DFT results

BEEF-vdW gives orthorhombic ZnSb (Pbca) an elastic constant C33 of 77.1 GPa, an elastic constant C44 of 19.0 GPa and an elastic constant C66 of 27.5 GPa.
Experiment gives KZnF3 (Pm-3m) a C44 of 38.1 GPa. PBE gives perovskite KZnF<sub>3</sub> (Pm-3m, cubic) an elastic constant C33 of 116 GPa, an elastic constant C44 of 32.0 GPa and an elastic constant C66 of 32.0 GPa.